Calculations on gillespite-type CrO10Si4Sr (calculated at 300 K) with r²SCAN+U yield a median τ of heat-carrying phonons along the direction of lowest κ of 2.0 ps.
Calculations on hexagonal lanthanum bromide (P63/m, No. 176) (geometry: r2SCAN-rVV10) with G0W0 from PBE yield a calculated lowest direct bandgap of 5.42 eV. As measured, LaBr3 (P63/m) has a band gap of 5.9 eV.